Crystal & Space group & Method & Atomic volume [Å³/atom] & expt. \\
\hline
Li2P2S6 & C2/m, No. 12 & r²SCAN+rVV10 & 20.4 & volume = 20.67 Å³/atom (diffraction) \\
AuAsO4 & C2/c, No. 15 & DFT-r2SCAN & 15.3 & - \\
BaGa2SiS6 & P1, No. 1 & r²SCANh & 23.2 & - \\
Ba3Cu2O5 & Immm, No. 71 & DFT-r2SCAN & 16.2 & - \\
kesterite Ag2ZnSiSe4 & - & DFT-HSE06 & 24.4 & - \\
Y6IrSe5 & C2/m, No. 12 & r²SCAN+rVV10 & 24.3 & - \\
Mg2ZnS3 & Cmc2_1, No. 36 & r²SCAN+rVV10 & 21.4 & - \\
GeAsN3 & P21 & DFT-r2SCAN & 13.3 & - \\
Sc3MgC & Pm-3m & DFT-r2SCAN & 19.6 & - \\
holmium(III) oxide & C2/m, No. 12 & r²SCAN+rVV10 & 13.3 & Ho2O3 (Ia-3): volume = 14.80 Å³/atom (diffraction) \\
silver aluminium sulfide & P3m1, No. 156 & DFT-r2SCAN & 18.4 & volume = 18.14 Å³/atom (diffraction) \\
Ti3In2 & R-3m & DFT-r2SCAN & 19.0 & - \\
rock-salt SrO & Fm-3m & DFT-r2SCAN & 17.2 & volume = 17.19 Å³/atom (298 K, diffraction) \\
InAs3Se6 & P21/m & r²SCAN+rVV10 & 25.3 & - \\
Ca3SbBO3 & P6_3/mmc, No. 194 & DFT-r2SCAN & 18.2 & - \\
HgSiSb2 & I-42d, No. 122 & r²SCAN+rVV10 & 29.9 & - \\